{"compound": "Ti3Si", "space_group": "Pm-3n, cubic", "method": "r2SCAN meta-GGA", "E_form [eV/atom]": -0.45}
{"compound": "Mo3SiP2", "space_group": "P-6m2", "method": "r2SCAN meta-GGA", "E_form [eV/atom]": -0.57}
{"compound": "Cr3PtN", "space_group": "Pm-3m", "method": "DFT (PBE)", "E_form [eV/atom]": -0.38}
{"compound": "NiHfSe2", "space_group": "P3m1", "method": "r2SCAN meta-GGA", "E_form [eV/atom]": -1.02}
{"compound": "copper iron sulfide (CuFeS2)", "space_group": "I-42d, tetragonal", "observed": "formation enthalpy -194.9 kJ/mol (chalcopyrite, 298.15 K)", "method": "HSE06 hybrid DFT", "E_form [eV/atom]": -0.58}
{"compound": "NdRe2Si2", "space_group": "Imma", "method": "r2SCAN meta-GGA", "E_form [eV/atom]": -0.58}
{"compound": "LiMgAgSn", "space_group": "F-43m", "method": "r2SCAN meta-GGA", "E_form [eV/atom]": -0.21}
{"compound": "Mg6CdIn", "space_group": "P-6m2, hexagonal", "method": "r2SCAN meta-GGA", "E_form [eV/atom]": -0.09}
{"compound": "SrZn2Sn2", "space_group": "I4/mmm, tetragonal", "method": "DFT (PBEsol)", "E_form [eV/atom]": -0.37}
{"compound": "La5CuBi3", "space_group": "P6_3/mcm, hexagonal", "method": "r2SCAN+rVV10", "E_form [eV/atom]": -0.90}
{"compound": "Li6BaZn2", "space_group": "P4/mmm", "method": "DFT (PBEsol)", "E_form [eV/atom]": 0.00}
{"compound": "LuRu3H8", "space_group": "Pm-3m, cubic", "method": "r2SCAN meta-GGA", "E_form [eV/atom]": -0.14}
{"compound": "Li7Cu2Nb3S12", "space_group": "P-42m", "method": "r2SCAN meta-GGA", "E_form [eV/atom]": -1.17}
{"compound": "RaBa3Ta2O9", "space_group": "P-3c1, trigonal", "method": "r2SCAN+rVV10", "E_form [eV/atom]": -3.24}
{"compound": "ZrPdAl", "space_group": "P-62m", "method": "r2SCAN meta-GGA", "E_form [eV/atom]": -0.80}
{"compound": "BaPt2Ge2", "space_group": "P4/nmm", "method": "r2SCAN+rVV10", "E_form [eV/atom]": -0.81}
{"compound": "LiSn2As3O12", "space_group": "Cmm2, orthorhombic", "method": "r2SCAN+rVV10", "E_form [eV/atom]": -1.55}
{"compound": "Li2ZrBr6", "space_group": "P-31m, trigonal", "method": "rev-vdW-DF2", "E_form [eV/atom]": -1.52}
{"compound": "CsRb2AuO2", "space_group": "Pnnm", "method": "r2SCAN meta-GGA", "E_form [eV/atom]": -1.11}
{"compound": "Sc2SCl2", "space_group": "P-3m1, trigonal", "method": "r2SCAN+rVV10", "E_form [eV/atom]": -2.28}
{"compound": "Ti3Al", "space_group": "P63/mmc", "observed": "formation enthalpy -96 kJ/mol, or -0.25 eV/atom", "method": "r2SCAN meta-GGA", "E_form [eV/atom]": -0.30}
{"compound": "NaBe2F5", "space_group": "C2, monoclinic", "method": "r2SCAN+rVV10", "E_form [eV/atom]": -3.38}
{"compound": "NiP", "space_group": "Pbca", "method": "r2SCAN meta-GGA", "E_form [eV/atom]": -0.47}
{"compound": "NaP5", "space_group": "P2_1/m, monoclinic", "method": "r2SCAN+rVV10", "E_form [eV/atom]": -0.20}
{"compound": "ZrW2B4", "space_group": "Immm, orthorhombic", "method": "DFT (PBEsol)", "E_form [eV/atom]": -0.66}
{"compound": "NaTl4", "space_group": "P-3m1, trigonal", "method": "r2SCAN meta-GGA", "E_form [eV/atom]": -0.03}
{"compound": "Ti2TaIn", "space_group": "P4/mmm", "method": "r2SCAN meta-GGA", "E_form [eV/atom]": -0.18}
{"compound": "Ga2SbSeBr", "space_group": "Pmn2_1, orthorhombic", "method": "HSE06 hybrid DFT", "E_form [eV/atom]": -0.58}
{"compound": "Li2BeSi", "space_group": "P6_3mc, hexagonal", "method": "r2SCAN meta-GGA", "E_form [eV/atom]": -0.20}
{"compound": "K3Nb2V3O14", "space_group": "P31m, trigonal", "method": "r2SCAN meta-GGA", "E_form [eV/atom]": -2.57}
{"compound": "SrSiP2", "space_group": "I4/mcm, tetragonal", "method": "HSE06+D3", "E_form [eV/atom]": -0.81}
{"compound": "K2Lu3Zn6Ge4", "space_group": "P3m1, trigonal", "method": "r2SCAN meta-GGA", "E_form [eV/atom]": -0.41}